Computed values

Sc4HfGa5 [P4/mmm]
functional: r2SCAN meta-GGA
average Bader volume of Sc: 12.3 Å^3
average Bader volume of Hf: 16.6 Å^3
average Bader volume of Ga: 23.7 Å^3

Pu2AgKS4 [Cmcm, orthorhombic]
functional: r2SCAN meta-GGA
maximum local spin magnetic moment μ_spin within a sphere: 4.74 μ_B
altermagnetic stabilisation energy, min E_other − min EAM: -6.6 meV per magnetic atom

SnSr2S4 [P2_1/m, monoclinic]
functional: r2SCAN+rVV10 shifted to the HSE06 gap
RI at 589 nm (along b): 2.28
589 nm refractive index along an indicatrix axis inclined at 3° to a: 2.31
refractive index approximately perpendicular to (001) at a wavelength of 589 nm: 2.33

Pu2NiBaS4 [Cmcm, orthorhombic]
functional: r2SCAN meta-GGA
maximum local spin magnetic moment μ_spin within a sphere: 4.72 μ_B
altermagnetic stabilisation energy, min E_other − min EAM: -63 meV per magnetic atom

VNb4MgO12 [P1, triclinic]
functional: r2SCAN+U shifted to the HSE06 gap
long-wavelength refractive index: 2.39
high-frequency dielectric constant: 5.74
refractive index at a wavelength of 589 nm: 2.33
Δn(λ → ∞): 0.142
optical anisotropy Δn (589 nm): 0.139
direct absorption onset at α = 1 μm⁻¹: 1.67 eV

Y2PbO2 [I4/mmm, tetragonal]
functional: r2SCAN meta-GGA
ε″ (interband, 3 eV): 3.9
ε″ (interband, 5 eV): 4.9

NbK2O3F [I4mm, tetragonal]
functional: r2SCAN meta-GGA
conduction-band effective mass: 0.47 m_e

Al2AuBaGe [I4mm, tetragonal]
functional: r2SCAN meta-GGA
worst-axis resistivity scaling figure of merit ρ0 × λ: 77.7 ×10⁻¹⁶ Ω m²

Ti4CAs2P [P-3m1, trigonal]
functional: r2SCAN meta-GGA
volume: 15 Å^3/atom

CuCr2Se4 [Fd-3m]
functional: r2SCAN meta-GGA
bulk modulus B: 80 GPa
experiment: bulk modulus 82 GPa (powder, 300 K, diamond-cell X-ray diffraction in helium)

TiTlHF6 [P1, triclinic]
functional: r2SCAN meta-GGA
average net Bader charge per Tl atom: 0.95 e
average net Bader charge per Ti atom: 2.52 e
average net Bader charge per H atom: 0.74 e
average net Bader charge per F atom: -0.70 e

AuCo2Sc4 [R-3m, rhombohedral]
functional: r2SCAN meta-GGA
abs(m_spin) on Co (SOC): 1.08 μ_B

Cu3NaF7 [C2/c, monoclinic]
functional: r2SCAN meta-GGA
bulk-to-shear modulus ratio: 2.37
longitudinal speed of sound: 5.00 km s⁻¹
shear wave velocity: 2.60 km s⁻¹
Debye sound velocity vD: 2.91 km s⁻¹
θ_Debye: 380 K
κph,min: 1.1 W/(m K)

GaFeMnTa [F-43m, cubic]
functional: r2SCAN meta-GGA
ε″ (interband, 3 eV): 18
ε″ (interband, 5 eV): 12

Cu2Pd2LaCa [P-3m1, trigonal]
functional: r2SCAN meta-GGA
reflection dip wavelength λ_dip: 610 nm
R_min at the reflectivity dip: 46 %

Sn3Pt2PdLa3 [P-62m, hexagonal]
functional: r2SCAN meta-GGA
bulk modulus B: 96 GPa

MgLi4N3H3 [Imm2, orthorhombic]
functional: r2SCAN meta-GGA
E above hull: 0.0 meV per atom
cohesive energy Ec: 3.33 eV per atom
mass per unit volume: 1.77 g/cm^3

Bi2MgEuRb2 [P-4m2, tetragonal]
functional: r2SCAN+rVV10
centre of gravity of the occupied Bi 6s states with respect to the top of the valence band: -10.50 eV
bismuth 6p occupation number per atom: 4.3
centre of gravity of the occupied Bi 6p states with respect to the top of the valence band: -1.88 eV

Y4In2CN [P-3m1]
functional: r2SCAN meta-GGA
main component Vzz of the EFG tensor at N: -0.02 ×10²¹ V/m²

Co8NbZr3 [R3m, rhombohedral]
functional: r2SCAN meta-GGA
ωp: 2.48 eV
Fermi-surface rms average of vF: 2.02 ×10⁵ m/s
resistivity–mean free path product (ρλ): 17.9 ×10⁻¹⁶ Ω m²
minimum plasma frequency: 2.22 eV
max. plasma freq.: 2.60 eV
ρλ along the most favorable axis: 16.0 ×10⁻¹⁶ Ω m²

Bi2La6PTe3 [C2/m, monoclinic]
functional: r2SCAN+rVV10
worst-axis resistivity scaling figure of merit ρ0 × λ: 54.3 ×10⁻¹⁶ Ω m²

ordered Ba0.75Ca0.25Zn2 [P3m1, trigonal]
functional: r2SCAN meta-GGA
unscreened intraband plasma energy: 3.16 eV
lowest bare plasma energy over all polarisations: 2.71 eV
lowest plasmon excitation energy: 10.22 eV
plasmonic quality factor −ε1/ε2 at 633 nm: 0.14
opaque-surface solar absorptance α_sol: 36 %
fraction of daylight transmitted by a 10-nm-thick film: 23 %

Al4RuLaGe2 [P4/mmm, tetragonal]
functional: r2SCAN meta-GGA
volume: 19 Å^3/atom

Mg2KRbSb2 [P4mm, tetragonal]
functional: r2SCAN+rVV10 shifted to the HSE06 gap
ordinary refractive index at 589 nm: 3.25
refractive index at 589 nm for light polarized along c: 3.04